First-principles data

When ordered W₀.₅Mo₀.₅S₀.₅Te₁.₅ in Pmc2₁ is calculated with rev-vdW-DF2 (remark: doubtful), the hole mass (harmonic mean over directions) is 1.651 m_e. When RuZrSr₂O₆ in P4/mmm (started as P4/mmm) is calculated with PBE, the volume is 14 Å³/atom. When MnCoB2 in P21/m is calculated with PW91, the calculated band gap is 0.0 eV. We ran PBEsol on HgAg₂GeS₄ in I4̄ and found that its formation energy is -0.2 eV/atom. We ran PBE on HfZr3O8 in P1 and found that its lattice constant a is 5.179 Å, its lattice constant b is 5.231 Å, its lattice constant c is 5.365 Å, its density is 6.723 g/cm³ and its mean distance to the nearest neighbour is 2.091 Å. When Zn₅MgO₆ in R3 (-1% biaxial strain in the (0001) plane) is calculated with PBEsol, the electron effective mass is 0.18 m_e. When unstrained ZnSnO3 (R3c) is measured, a = 5.262, c = 14.003 Å (powder). We ran PBEsol on LiNbO3-type ZnSnO3 in R3c (-2% uniaxial strain along [11-20]) and found that its lattice constant a is 5.290 Å, its lattice constant c is 14.12 Å, its density is 6.855 g/cm³, its mean distance to the nearest neighbour is 2.000 Å, its shortest distance from Sn to its first shell of neighbours is 2.035 Å and its longest distance from Sn to its first shell of neighbours is 2.124 Å. When TaTiO₄ in Pmn2₁ (-1% biaxial strain in the (100) plane) is calculated with PET-OMat-S (machine-learned potential), the volume is 11 Å³/atom. Experimentally, unstrained Sc2CdS4 (spinel, Fd-3m) has an optical gap of 2.3 eV (optical absorption). When Sc₂CdS₄ in I4̄ (on the lattice of CdAl2S4) is calculated with HSE03, the calculated band gap is 3.0 eV. We ran PET-MAD-S 1.6 (machine-learned potential) on Sn₈HgAu in C222 (-0.8% uniaxial strain along [100]) and found that its volume is 26 Å³/atom. We ran rSCAN on NbTi₄Zr₂N₇ in R3̄m and found that its volume is 10 Å³/atom. When TaNb3As2P2 in Pmm2 is calculated with optB88-vdW, the density of states within about 0.2 eV of the Fermi level is 0.172 states/eV per atom. When InCu₂Sb in P4/mmm is calculated with PBE, the volume is 19 Å³/atom. When Ni₃GeO₄ in Cm (+1% uniaxial strain along [001]) is calculated with rev-vdW-DF2, the density of states within about 0.2 eV of the Fermi level is 0.455 states/eV per atom, the spin polarisation near the Fermi level is -23.37 %, the largest spin moment on one atom is 1.434 μB, the energy relative to the unstrained cell is 0.309 meV/atom and the uniaxial stress, positive in tension is 1.215 GPa. When Pb₆SSe₂Te₃ in P3m1 is calculated with PET-OMat-S (machine-learned potential) (remark: doubtful: it relaxed to a cell whose proportions differ from the given one's by over 8%), the volume is 42 Å³/atom. When TiAl in P-6m2 is calculated with LAK, the density of states within about 0.2 eV of the Fermi level is 1.093 states/eV per atom and the mean Fermi velocity is 3.276 10⁵ m/s.